DFT-LDA predicts that Zn3Cd3Mg2O8 in P3m1 (uniaxial [0001] strain of -2.4%) has a directionally averaged hole effective mass (harmonic mean) of 0.713 m_0, an energy difference ΔE with respect to the unstrained lattice of 2.237 meV atom⁻¹ and a uniaxial stress (+ tensile, − compressive) of -2.131 GPa.
PET-MAD-S 1.6 (machine-learned potential) gives NaBiS2 in R-3m (+2% uniaxial strain along [11-20]) an energy difference ΔE with respect to the unstrained lattice of 2.129 meV atom⁻¹ and a uniaxial stress (+ tensile, − compressive) of 1.414 GPa.
DFT (PBEsol) gives O3-NaCoO2 in R-3m (+3% uniaxial strain along [1-100], other dimensions held) a conduction-band effective mass of 1.10 m_0.
MACE-MPA-0 (machine-learned potential) gives SnRu2CaO6 in R32 a volume of 11.9 Å³ per atom.
HSE06 hybrid DFT predicts that Dy2CF2 in P-3m1 has a maximum atom-resolved spin moment of 4.912 μ_B.
DFT (PBE) predicts that Pd2TiTaSi4 in Pm (5 GPa) has a DOS within ~0.2 eV of E_F of 0.386 states/eV per atom.
DFT (PBEsol) gives SnIn2AgAu4 in Pmm2 (remark: doubtful: the k-mesh, or the interpolation on it, may be too coarse) a DOS within ~0.2 eV of E_F of 0.324 states/eV per atom.
PET-OMat-S (machine-learned potential) gives Na4Mg2CS2 in P4/mmm a ΔH_f of -0.16 eV per atom.
GW (G0W0@PBEsol) gives GaBP2 in P3m1 a calculated minimum direct band gap of 1.734 eV.
PBE0 predicts that K3P in P6_3/mmc has a calculated minimum direct band gap of 1.543 eV.
SevenNet-0 (machine-learned potential) gives K3TaNb2O9 in Cm (+3% biaxial strain in the (001) plane) a volume of 14.0 Å³ per atom.
DFT (PBEsol) gives Mn2SmSi2 in I4/mmm (-3% (001) biaxial strain) a lattice parameter a of 3.762 Å, a lattice parameter c of 10.70 Å, a D_calc of 6.943 g cm⁻³, a mean nearest-neighbour (NN) spacing of 2.455 Å, a minimum first-shell distance around Mn of 2.329 Å and a largest Mn–ligand distance in the first coordination shell of 2.329 Å. Measurements on unstrained Mn2SmSi2 (tetragonal ThCr2Si2-type, I4/mmm) find a = 3.973, c = 10.503 Å (300 K, powder XRD).